First-principles data

Within PBEsol, orthorhombic AlGeMo (No. 42) is found to have a density of states within about 0.4 eV of the Fermi energy of 0.613 states/eV per atom.

Within HSE06, Ni5Ga2Si (I4/mmm) is found to have a density of states within about 0.4 eV of the Fermi energy of 0.324 states/eV per atom.

A neutral Sn vacancy in Sc6Sn2O (Fm-3m) (36-atom cell) was studied in HSE06, where its density of states within about 0.4 eV of the Fermi energy equals 0.893 states/eV per atom.

Within MGGAC, cubic Al2Np (No. 227) is found to have a density of states within about 0.4 eV of the Fermi energy of 1.828 states/eV per atom, a spin polarization ratio near the Fermi energy of 78.34 % and a highest spin magnetic moment among all atomic sites of 4.086 μ_B. In the lab, it shows an ordered moment of 1.5 μB (polycrystal, for Np, neutron diffraction).